Calculated properties

Sn5GeAs6 (Cm) by HSE06+D3(BJ) => calculated energy band gap 0.56 eV
Ra3Sr3S2O4 (P-1) by DFT-r2SCAN => calculated energy band gap 2.58 eV
α-BaHfP2O8 by DFT-HSE06 => calculated energy band gap 6.74 eV
AlBN2 (R3m), +1.5% uniaxial strain along [0001], other dimensions held by mBJ => calculated energy band gap 4.38 eV
VWB2 (Amm2), at 10 gigapascals by DFT-HSE06 => calculated energy band gap 0.00 eV
HfGe (P63/mmc), started as wurtzite by DFT-r2SCAN => calculated energy band gap 0.00 eV; vs experimental value: HfGe (Pnma): band gap = 0 eV (metallic, no gap)
ordered Mo0.25W0.75 (Immm), at the lattice parameters of TaW3 by WC => calculated energy band gap 0.00 eV
WRuCoPt (Pmmm) by DFT-r2SCAN => calculated energy band gap 0.00 eV
TaTiN2 (P321), at the lattice parameters of TaMoN2 by DFT-r2SCAN => calculated energy band gap 0.00 eV
LiSrAs (P6_3/mmc) by DD-RSH-CAM => calculated energy band gap 1.90 eV
zincblende BeS by DFT-HSE06 => calculated energy band gap 4.06 eV; vs experimental value: band gap = 5.5 eV
Sc2RuGa (P4/mmm), at 1.5 gigapascals by AM05 => calculated energy band gap 0.00 eV